Computed values

- Al2Co2NiTi [P-4m2]: SevenNet-0 (machine-learned potential) bulk modulus 123 GPa
- TaB2 [P63/mmc]: PBEsol bulk modulus 297 GPa [observed: TaB2 (AlB2-type hexagonal, P6/mmm): bulk modulus 336.3 GPa (powder, equation of state from high-pressure X-ray diffraction)]
- herzenbergite (stannous sulfide): LDA bulk modulus 49 GPa [observed: bulk modulus 36.6 GPa (synchrotron powder XRD under pressure)]
- GaAlPSb [P3m1]: PBE bulk modulus 58 GPa
- AlCNbTi [R3m]: PET-MAD-S 1.6 (machine-learned potential) bulk modulus 153 GPa [observed: AlCNbTi (alloy, P63/mmc): bulk modulus 183 GPa (synchrotron XRD in diamond anvil cell)]
- elemental iron (Fe) [Fm-3m]: MACE-MPA-0 (machine-learned potential) bulk modulus 63 GPa [observed: Fe (bcc, Im-3m): bulk modulus 169.8 GPa]
- antiperovskite OSnSr3: MACE-MPA-0 (machine-learned potential) bulk modulus 46 GPa
- GeO4Zr [Pc]: MACE-MPA-0 (machine-learned potential) bulk modulus 167 GPa [observed: GeO4Zr (I41/a): bulk modulus 238 GPa]
- CuPd3 [I4/mmm]: MACE-MPA-0 (machine-learned potential) bulk modulus 146 GPa
- ordered In0.5Ga0.5S0.5Se0.5 [R3m]: PBE+D3 bulk modulus 33 GPa
- HfW [Cmmm]: r2SCAN bulk modulus 190 GPa
- Pt [Fm-3m]: optB86b-vdW bulk modulus 268 GPa [observed: bulk modulus 277 GPa (isothermal)]